When TaB2 [P63/mmc, hexagonal] is calculated with HSE06, the theoretical bandgap is 0.0 eV. When TaB2 (phase not stated) is measured, the band gap is 0 eV (metallic, no gap). When ScPdSi [P-62m, hexagonal] is calculated with r2SCAN, the theoretical bandgap is 0.0 eV. Experimentally, ScPdSi (Pnma) has a band gap of 0 eV (a metal, no gap). When Te2PtS6 [C2/m, monoclinic] is calculated with r2SCAN, the theoretical bandgap is 0.7 eV. When Ba2OsBiO6 [R-3] (at 1.5 GPa) is calculated with r2SCAN+SOC (remark: not the ground state), the theoretical bandgap is 0.7 eV. When InAl3As4 [Amm2, orthorhombic] is calculated with mBEEF, the theoretical bandgap is 1.7 eV. When GaAl3P2Sb2 [P-4m2, tetragonal] (+2% axial strain in the [001] direction) is calculated with DSH, the theoretical bandgap is 1.6 eV. We ran r2SCAN+D3(BJ) on LaFClI [R3m, rhombohedral] (+1.5% (0001) biaxial strain, out-of-plane dimension fixed) and found that its theoretical bandgap is 3.4 eV. When Ca2RuIrGaSi [Pmm2] (+2.25% shear strain between [010] and [100]) is calculated with mBEEF, the theoretical bandgap is 0.0 eV. We ran r2SCAN+D3(BJ)-ATM on Ta3S2 [I4/mmm, tetragonal] and found that its theoretical bandgap is 0.0 eV. We ran HSE06 on CdSnTeO6 [P312] (on the lattice of CdGeTeO6) and found that its theoretical bandgap is 3.9 eV. When Nb2TaMo [C2/m, monoclinic] (at the lattice parameters of Nb2WMo) is calculated with r2SCAN, the theoretical bandgap is 0.0 eV. When VMoN [P31m] (on the lattice of TiMoN) is calculated with LDA, the theoretical bandgap is 0.0 eV. When PtNiCu2 [I-4m2, tetragonal] is calculated with HSE06, the theoretical bandgap is 0.0 eV. We ran DD-r2SCANH on SrBi2Sc2O7 [R32, rhombohedral] and found that its theoretical bandgap is 5.8 eV. We ran HISS on WRhCu2 [P4/mmm] (remark: doubtful: it relaxed to a cell whose proportions differ from the given one's by over 8%) and found that its theoretical bandgap is 0.0 eV. When KLi2BiS4 [I-42m, tetragonal] is calculated with DD-RSH-CAM, the theoretical bandgap is 2.7 eV. When Ni2AuZn [C2/m] is calculated with mBEEF, the theoretical bandgap is 0.0 eV. When LaPt5 [P6/mmm] is calculated with PBEsol, the theoretical bandgap is 0.0 eV. When LaPt5 (P6/mmm) is measured, the band gap is 0 eV (CaCu5 type, a metal, no gap). When YAu2Zn3 [P6/mmm, hexagonal] is calculated with PBEsol, the theoretical bandgap is 0.0 eV. We ran r2SCAN+SOC on D022 VPt3 and found that its theoretical bandgap is 0.0 eV. When Hf2CSb [R-3m, rhombohedral] (at the lattice parameters of Ti2CSb) is calculated with HSE06, the theoretical bandgap is 0.0 eV. When tetragonal PbO ((110) plane strained biaxially by +1.5%) is calculated with HSE06, the theoretical bandgap is 2.1 eV. Experimentally, unstrained PbO (α-PbO litharge, tetragonal, P4/nmm) has a band gap of 1.92 eV. We ran HSE06 on ZrTi4HfN6 [P3m1, trigonal] and found that its theoretical bandgap is 0.0 eV. We ran HSE06+D3(BJ) on SrBi2O4 [R-3m, rhombohedral] (uniaxial ε_[11-20] = +4.5%, ε⊥ = 0) and found that its theoretical bandgap is 3.2 eV. When VGaCo2 [P4/mmm, tetragonal] is calculated with HSE06, the theoretical bandgap is 0.0 eV. When KHg2InSe4 [I222, orthorhombic] is calculated with HSE06, the theoretical bandgap is 2.2 eV. When ZrSe2Br2 [C2/m, monoclinic] (-3.6% (001) biaxial strain, out-of-plane dimension fixed) is calculated with HSE06+D3, the theoretical bandgap is 2.1 eV. When TiMo2B4 [Immm, orthorhombic] is calculated with r2SCAN, the theoretical bandgap is 0.0 eV. We ran r2SCAN+rVV10 on moganite (SiO2) [C2/c, monoclinic] ((100) plane strained biaxially by -1.5%) and found that its theoretical bandgap is 6.7 eV. Experimentally, unstrained SiO2 (hexagonal, P3121) has a band gap of 8.9 eV (direct). When BP [P63/mmc, hexagonal] (under 2 GPa pressure) is calculated with HSE06, the theoretical bandgap is 0.0 eV. Experiment gives BP (F-43m) at ambient pressure a band gap of 2.0 eV (300 K). We ran r2SCAN+D4 on T′-La2CuO4 [I4/mmm, tetragonal] (+3% (110) biaxial strain, out-of-plane dimension fixed) and found that its theoretical bandgap is 0.0 eV. We ran PBEsol+DMFT on Ti3ZnN2 [P63/mmc, hexagonal] and found that its theoretical bandgap is 0.0 eV.